Li3VF6 (C2/c): theory against experiment

Volume. Experiment gives 10.46 Å³/atom (diffraction). Calculations give 10.21 Å³/atom with r2SCAN+U.